Computed values

Within DFT (PBEsol), Nb$_2$Ta$_2$CN$_3$ (I4/mmm) (at 7.5 GPa) is found to have a density of states within about 0.2 eV of the Fermi level of 0.433 states/eV per atom.
TaFeLaNaO$_6$ (F$\bar{4}$3m) was studied in DFT (PBEsol), where its density of states within about 0.2 eV of the Fermi level equals 0.378 states/eV per atom, its spin polarisation near the Fermi level equals -100 % and its largest spin moment on one atom equals 0.904 μB.
Within PBE+D3(BJ), SnVS$_3$Se (P3m1) (-1.2% uniaxial strain along [1-100]) is found to have a density of states within about 0.2 eV of the Fermi level of 0.380 states/eV per atom, a spin polarisation near the Fermi level of 74.19 %, a largest spin moment on one atom of 1.179 μB, an energy relative to the unstrained cell of 0.815 meV/atom and a uniaxial stress, positive in tension of -1.103 GPa.
Within r2SCAN meta-GGA, VZrSi$_2$ (P2$_1$/m) is found to have a density of states within about 0.2 eV of the Fermi level of 0.549 states/eV per atom.
Within DFT-LDA, Mo$_2$PSe$_2$ (R$\bar{3}$m) is found to have a density of states within about 0.2 eV of the Fermi level of 0.824 states/eV per atom.
Within DFT (PBEsol), SnZnPt$_6$ (P4/mmm) is found to have a density of states within about 0.2 eV of the Fermi level of 0.730 states/eV per atom.
AlTl$_3$ (P$\bar{6}$m2) (at 1 GPa) was studied in DFT-LDA (remark: doubtful), where its density of states within about 0.2 eV of the Fermi level equals 0.334 states/eV per atom.
Within r2SCAN meta-GGA, TiHfSi$_2$ (Pmmm) is found to have a density of states within about 0.2 eV of the Fermi level of 0.454 states/eV per atom and a mean Fermi velocity of 4.879 10⁵ m/s.
W$_6$Ta (I4/mmm) (-0.75% biaxial strain in the (001) plane) was studied in DFT (PBE) (remark: doubtful), where its density of states within about 0.2 eV of the Fermi level equals 0.349 states/eV per atom.
Within WC, Ti$_2$Hf$_2$CN$_3$ (Pmm2) (+3.6% shear strain between [010] and [001]) is found to have a density of states within about 0.2 eV of the Fermi level of 0.360 states/eV per atom.
Within r2SCAN meta-GGA, YB$_2$C$_2$ (P4/mbm) is found to have a density of states within about 0.2 eV of the Fermi level of 0.173 states/eV per atom.
ScB$_3$N$_4$ (Pmm2) (on the lattice of AlB3N4) was studied in r2SCAN meta-GGA, where its density of states within about 0.2 eV of the Fermi level equals 0.170 states/eV per atom.
fcc Ni was studied in DFT (PBEsol), where its density of states within about 0.2 eV of the Fermi level equals 1.648 states/eV per atom, its mean Fermi velocity equals 2.845 10⁵ m/s, its spin polarisation near the Fermi level equals -79.27 % and its largest spin moment on one atom equals 0.616 μB. When it is measured, the ordered moment is 0.6 μB (for Ni, reduced to saturation at 0 K).
Nb$_2$CN (P4/nmm) (+4.5% uniaxial strain along [001]) was studied in DFT (PBE), where its density of states within about 0.2 eV of the Fermi level equals 0.477 states/eV per atom, its energy relative to the unstrained cell equals 31.38 meV/atom and its uniaxial stress, positive in tension equals 16.67 GPa.
Within DFT (PBEsol), PdSi (P2$_1$3) (on the lattice of CoSi) is found to have a density of states within about 0.2 eV of the Fermi level of 0.300 states/eV per atom.
Mn$_2$Sr$_2$O$_5$ (P4/mmm) (started as Cmmm) was studied in DFT (PBEsol) (remark: not the ground state), where its density of states within about 0.2 eV of the Fermi level equals 0.123 states/eV per atom, its spin polarisation near the Fermi level equals 40.25 %, its largest spin moment on one atom equals 3.192 μB and its energy relative to the Pbam structure equals 18.12 meV/atom. Experimentally, Mn2Sr2O5 (Pbam) has an ordered moment of 3.44 μB (for Mn, 20 K, neutron powder diffraction).